{"compound": "Cs2GeH6", "space_group": "#225", "method": "HSE06@PBE", "computed energy gap [eV]": 2.5}
{"compound": "ZrSiC2", "space_group": "P3m1", "method": "PET-OMAD-S (machine-learned potential)", "G_VRH [GPa]": 53.38, "polycrystalline Young's modulus (Hill) [GPa]": 143.9, "elastic constant C11 [GPa]": 270.0, "elastic constant C12 [GPa]": 84.34, "elastic constant C13 [GPa]": 118.1, "elastic constant C33 [GPa]": 235.1}
{"compound": "PbCdSe2", "space_group": "#166", "method": "PBEsol", "lowest ω_opt(Γ) (< 0 if imaginary) [1/cm]": 62.30}
{"compound": "perovskite KMgF3", "system": "biaxially strained by +1.6% in the (001) plane", "measured": "unstrained KMgF3 (Pm-3m): volume 12.67 Å³/atom (diffraction)", "method": "PET-OMAD-S (machine-learned potential)", "V/N [A^3/atom]": 13}
{"compound": "rock-salt BaSe", "space_group": "Fm-3m", "system": "-0.5% uniaxial strain along [110]", "measured": "unstrained BaSe (Fm-3m): volume 35.94 Å³/atom (diffraction)", "method": "vdW-DF-C09", "V/N [A^3/atom]": 35}
{"compound": "rock-salt SrS", "measured": "a = 6.02 Å (298 K), density 3.7 g/cm³ (NaCl type)", "method": "PBEsol", "lattice parameter a [Å]": 5.978, "ρ [g/cc]": 3.722, "average nearest-neighbour interatomic distance [Å]": 2.989}
{"compound": "cubic diamond (C)", "system": "biaxially strained by +1% in the (001) plane", "measured": "unstrained C (Fd-3m): volume 5.67 Å³/atom (diffraction)", "method": "PBE", "V/N [A^3/atom]": 6}
{"compound": "InGaPSb", "space_group": "P4mm", "system": "on the lattice of InGaAsSb", "method": "r2SCAN", "density of electronic states g(E) within roughly 0.2 eV on either side of the Fermi level [states/eV per atom]": 0.351, "mean carrier speed at the Fermi energy [10⁵ m/s]": 8.205}